Computed values

hexagonal dipotassium hexafluoromanganate
functional: DFT (PBE)
largest atomic moment: 2.38 μB
magnetisation: 0.00 T
lead of parallel spins over the best other order: 0.0 meV per magnetic atom

CsAgSiCl6 (P21)
functional: DFT (r2SCAN)
volume: 30 Å³/atom

Ca6La3Os (P21/m)
functional: DFT (r2SCAN)
formation energy: 0.0 eV/atom

KBaNbO4 (C2/m)
functional: DFT (r2SCAN)
formation energy: -2.9 eV/atom

Ac2MgO6Zr (C2/m, #12)
functional: DFT (r2SCAN)
density: 8.02 g/cm³
energy above competing phases: -21 meV/atom
cohesive energy: 6.74 eV/atom

ZrBrCl (Pnma)
functional: hybrid DFT (HSE06)
theoretical band gap: 1.2 eV

F5ScSr (C2/c, #15)
functional: DFT (r2SCAN)
density: 3.16 g/cm³
energy above competing phases: 47 meV/atom
cohesive energy: 5.68 eV/atom

CsCrCl3 (cesium trichlorochromate(II)) (P3121, #152)
functional: r2SCAN+U
volume: 27 Å³/atom
expt.: CsCrCl3 (P63mc): volume 28.38 Å³/atom (diffraction)